compound; symmetry; case; theory; remark; result; measured
Ga5In3N8; Pm; +0.5% (001) biaxial strain; MACE-MPA-0 (machine-learned potential); -; "ΔE vs. the undeformed cell 0.534 meV atom⁻¹; mean in-plane normal stress in the tension-positive convention 1.294 GPa"; -
FFeNa2O2; P-3m1; -; PBE+U; -; maximum site-projected spin moment 4.280 μ_B; -
Mo3ReS8; Pmm2; -1% biaxial strain in the (010) plane; r2SCAN+D3(BJ); -; "DOS within ~0.4 eV of E_F 0.235 states/eV per atom; ΔE vs. the undeformed cell 2.783 meV atom⁻¹; mean in-plane normal stress in the tension-positive convention -2.436 GPa"; -
AsGa3Sb2; Imm2; -; DFT-PBE; -; atomic volume 27.9 A^3/atom; -
LaNaO6Sn2; Pmm2; -; DFT-PBE; -; electron band mass 0.22 m0; -
Sn2Ge3Pb3; P3m1; -; DFT-PBE; -; formation energy from the elements 0.23 eV atom⁻¹; -
Cd2Os2O7; Fd-3m; -1% uniaxial strain along [111]; DFT-PBEsol; -; "cell length a 10.17 Å; crystal density 9.053 g/cm^3; average nearest-neighbor distance ⟨d_NN⟩ 2.001 Å; minimum distance from Cd to its nearest neighbors 2.191 Å; largest Cd–ligand distance in the first coordination shell 2.206 Å; average transverse strain 0.284 %"; unstrained Cd2Os2O7 (pyrochlore, Fd-3m): a = 10.165 Å (single crystal, 295 K, single-crystal X-ray diffraction)
SbVP2Cl2; P-6m2; -; DFT-PBE; -; "DOS within ~0.2 eV of E_F 0.505 states/eV per atom; spin polarization around the Fermi energy -3.67 %"; -
CrMoO6; Amm2; at a pressure of 6 GPa; DFT-r2SCAN; doubtful; electron band mass 0.88 m0; -
Hf2O9PbSr3; P-3m1; -; DFT-r2SCAN; doubtful; reciprocal of the direction-averaged inverse hole effective mass 1.228 m0; -
Ge2O8SiSn; Cmm2; -; rigid-ion Morse (force field); -; bulk modulus B 270 GPa; -
Ga3SbBi2; P3m1; on the lattice of In3SbBi2; PW91+SOC; -; DOS within ~0.2 eV of E_F 0.150 states/eV per atom; -
HgTe3Zn2; P6_3mc; -; DFT-PBE; -; electron band mass 0.04 m0; -
GdLiAl3; I4mm; -; DFT-PBEsol; doubtful; "DOS within ~0.2 eV of E_F 0.251 states/eV per atom; spin polarization around the Fermi energy -19.11 %"; -
GeSi5; C2/m; -; PET-OMat-S (machine-learned potential); -; atomic volume 20.9 A^3/atom; -
Ta2CN; P-6m2; -; optB88-vdW; -; atomic volume 11.2 A^3/atom; -
CrAsSe4; -; sheet, -3% biaxial strain in its plane; SevenNet-0 (machine-learned potential); -; "ΔE vs. the undeformed cell 10.39 meV atom⁻¹; mean in-plane 2D stress (positive = tensile) -1.533 N/m"; -
Al2AsP; P3m1; -; GW (G0W0 from PBE); -; calculated VBM–CBM gap 2.39 eV; -
Mo2Te8TiW; Pm; +1.5% (010) biaxial strain; PBE+D3(BJ); -; atomic volume 24.7 A^3/atom; -
KNi2Se2; I4/mmm; +2% (001) biaxial strain; PET-MAD-S 1.6 (machine-learned potential); without LO-TO splitting; highest Γ-point phonon frequency 215 cm-1; -
Ag3Cu2NiSn2; R3m; -; LAK; -; DOS within ~0.2 eV of E_F 0.345 states/eV per atom; -
AsCl2Sr2Tl; P-6m2; -; DFT-PBEsol; without LO-TO splitting; highest Γ-point phonon frequency 194 cm-1; -
HfTa3Nb2N6; P3m1; -; MACE-MPA-0 (machine-learned potential); -; formation energy from the elements -1.09 eV atom⁻¹; -
Ni4P4SrZr; C2/m; at a pressure of 3 GPa; DFT-PBE; -; calculated VBM–CBM gap 0.00 eV; -